First-principles data

[HISS] SrLiAs in P6₃/mmc, #194: electron effective mass = 0.41 m_e
[r2SCAN] KLi3AgNBr2 in R3m (remark: doubtful: the cell and its end members may not have kept one structure): energy of mixing from KLi4NBr2 and KAg4NBr2 in the R-3m structure = -37.73 meV/atom
[HSE06] rock-salt mercury sulfide (remark: without LO-TO splitting): highest zone-center phonon = 101 cm-1 [measured: HgS (P3121): highest zone-centre phonon 342 cm⁻¹ (Raman and infrared spectroscopy)]
[r2SCAN] LaTaGe in P4/nmm, #129: density of states within about 0.2 eV of the Fermi level = 0.654 states/eV per atom, Drude plasma energy (mean over directions) = 2.912 eV, Drude plasma energy (in the basal plane) = 3.232 eV, Drude plasma energy (along c) = 2.135 eV, resistivity times mean free path, ρλ (mean over directions) = 22.34 10⁻¹⁶ Ω m², resistivity times mean free path, ρλ (in the basal plane) = 18.66 10⁻¹⁶ Ω m²
[PBEsol] HfIn in P2₁/m, #11, keeping the NbIn lattice: density of states within about 0.2 eV of the Fermi level = 0.799 states/eV per atom, mean Fermi velocity = 3.412 10⁵ m/s, Drude plasma energy (mean over directions) = 4.070 eV, resistivity times mean free path, ρλ (mean over directions) = 12.19 10⁻¹⁶ Ω m²
[LDA] RhPtNi₂Ge₂ in P4mm, #99 (remark: doubtful: it includes the strain energy of another functional's geometry): formation energy = -0.45 eV/atom
[r2SCAN] VB₃ in R3̄m, #166: density of states within about 0.2 eV of the Fermi level = 0.335 states/eV per atom
[r2SCAN] ordered Sc₀.₅In₀.₅N in P4̄m2, #115, under uniaxial strain of +1.5% in the [001] direction, other dimensions fixed: mean distance to the nearest neighbour = 2.133 Å, shortest distance from N to its first shell of neighbours = 2.116 Å, longest distance from N to its first shell of neighbours = 2.186 Å
[LDA (VWN)] FeCuZn₆ in P4/mmm, #123 (remark: not the ground state): magnetic moment = 0.22 μB/atom
[HSE06] CsLi₂Sb in R3̄m, #166: lattice constant a = 4.801 Å, lattice constant c = 19.41 Å, density = 3.452 g/cm³, mean distance to the nearest neighbour = 2.965 Å
[r2SCAN] SnGe₂C in R3m, #160, -2% (0001) biaxial strain: lattice constant a = 3.705 Å, lattice constant c = 18.89 Å, density = 6.121 g/cm³, mean distance to the nearest neighbour = 2.147 Å, shortest distance from Ge to its first shell of neighbours = 1.995 Å, longest distance from Ge to its first shell of neighbours = 2.634 Å
[PBEsol] Cd₂AsCl in I4̄2d, #122: formation energy = -0.40 eV/atom
[r2SCAN-L] Si₅C in Imm2, #44: formation energy = 0.12 eV/atom
[MACE-MPA-0 (machine-learned potential)] MgGa₂SiN₄ in I4̄2m, #121: formation energy = -0.87 eV/atom
[HSE06] TaPt2Al in P4/mmm: formation energy = -0.93 eV/atom
[HSE06+D3(BJ)] platinum dioxide in P6₃mc, #186: theoretical smallest direct gap = 3.581 eV